Computed values

Calculations on L12 AlCu3 in #221 with DFT (PBEsol) yield a bulk modulus K of 150 GPa.

With SevenNet-0 (machine-learned potential), we obtain for anti-NiAs-type NbN (biaxially strained by -1% in the (0001) plane) a volume per atom of 10.9 A^3/atom. Experimentally, unstrained NbN (P63/mmc) has a volume of 10.55 Å³/atom (diffraction).

With DFT (PBEsol), we obtain for CaAl2Si2-type BaCd2As2 (remark: without LO-TO splitting) a top zone-centre optical mode of 165 cm-1.

Calculations on MgCN2 in R-3m with HSE06@PBE yield a calculated lowest direct band-gap energy E_dir of 5.869 eV.